When a 2D sheet of Se2 W1 is calculated with PET-OMat-S (machine-learned potential) (remark: doubtful: it includes the strain energy of another functional's geometry), the formation enthalpy is -0.6 eV atom⁻¹.
When S4 Sn1 Zr1 (P2/m) is calculated with PBE+D3(BJ), the a is 5.744 Å, the b is 3.642 Å, the c-axis lattice parameter is 6.408 Å, the ρ is 4.192 g/cc, the average nearest-neighbor distance is 2.557 Å and the β angle of the conventional unit cell is 91.96 °.
When Ba1 Mo1 O6 Sr1 Zn1 (R-3m) ((2,2) superlattice) is calculated with LDA, the ρ is 6.476 g/cc, the average nearest-neighbor distance is 2.092 Å, the a is 5.595 Å, the c-axis lattice parameter is 27.37 Å, the average distance between Sr and its 12 nearest neighbours is 2.785 Å and the average distance between Ba and its 12 nearest neighbours is 2.809 Å.
When CdAs2 (I4122) is calculated with LAK, the calculated electronic band gap is 0.9 eV. In experiments on it, the band gap is 1.0 eV (tetragonal).
We ran LDA on a 2D sheet of Br1 Cl1 Pt1 and found that its calculated electronic band gap is 0.0 eV.
When MgZnSi2O6 (Cm) (1 + 1 superlattice) is calculated with SevenNet-l3i5 (machine-learned potential), the incompressibility is 158 GPa.
When Ta2MoWCN (Pm) (1 + 1 superlattice) is calculated with PET-MAD-S 1.6 (machine-learned potential), the volume is 13 Å³ per atom.
We ran GGA-PBEsol on InAl2N3 (Imm2) and found that its electron band mass is 0.22 m₀.
When Al1 Ga3 N2 P1 Sb1 (Pm) ((2,2) superlattice) is calculated with MACE-MPA-0 (machine-learned potential), the volume is 18 Å³ per atom.
We ran PBE+D3(BJ) on Hf1 S3 Se1 Sn1 (P3m1) and found that its volume is 23 Å³ per atom.
We ran LDA on VO2(R) (remark: doubtful: it includes the strain energy of another functional's geometry) and found that its formation enthalpy is -2.7 eV atom⁻¹. As measured, it has a formation enthalpy of -713 kJ/mol (tetragonal).
When wurtzite GaN is calculated with LDA, the electron band mass is 0.16 m₀. As measured, GaN (P63mc) has an electron mass of 0.22 m_e (300 K, experimental literature value).
We ran EAM (force field) on Ag (Fm-3m) and found that its volume is 17 Å³ per atom. In experiments on it, the volume is 17.06 Å³/atom (diffraction).
We ran GGA-PBEsol on Co1 Ni2 Pd1 Pt1 (Pc) ((2,2) superlattice) and found that its ρ is 12.78 g/cc, its average nearest-neighbor distance is 2.524 Å, its a is 10.51 Å, its b is 5.248 Å, its c-axis lattice parameter is 4.550 Å and its β angle of the conventional unit cell is 98.36 °.
When a 2D sheet of Ga1 In1 Te2 (two monolayers stacked with a 180° twist, tellurium above indium) is calculated with MS2 (remark: doubtful), the EA is 4.2 eV.
We ran GLLB-SC on Ba1 O6 Sr1 Ti2 (P4/mmm) ((1,1) superlattice) and found that its electron band mass is 0.75 m₀.
When AlGaPAs (Pmm2) (3 + 3 superlattice) is calculated with HSE06@PBE, the calculated electronic band gap is 1.8 eV.
We ran r2SCAN+D3(BJ) on a sheet of Bi2S3 (two layers, parallel, S over Bi) and found that its ionization potential is 6.4 eV.
We ran LDA on C1 Ge1 Pb4 Sn2 (P-4m2) ((1,1) superlattice) and found that its formation enthalpy is 0.6 eV atom⁻¹.
We ran SCAN on C2 Hf1 N2 Ti1 V2 (P4/mmm) ((2,2) superlattice) and found that its density of states N(E) averaged over approximately EF ± 0.4 eV is 0.573 states/eV per atom.
When a 2D sheet of O2 Sn1 (bilayer, one layer rotated by 180°, O directly above O) is calculated with SevenNet-l3i5+D3(BJ) (machine-learned potential), the interlayer binding energy of the bilayer is 0.146 J/m2.
We ran PET-OMat-S (machine-learned potential) on Ni1 Ru1 Si2 (Pmn21) and found that its formation enthalpy is -0.5 eV atom⁻¹.
We ran GGA-PBE on Al1 Au2 O4 Pb1 (P-3m1) ((1,1) superlattice) and found that its volume is 14 Å³ per atom.
When a sheet of MoTe2 is calculated with rev-vdW-DF2, the EA is 4.0 eV.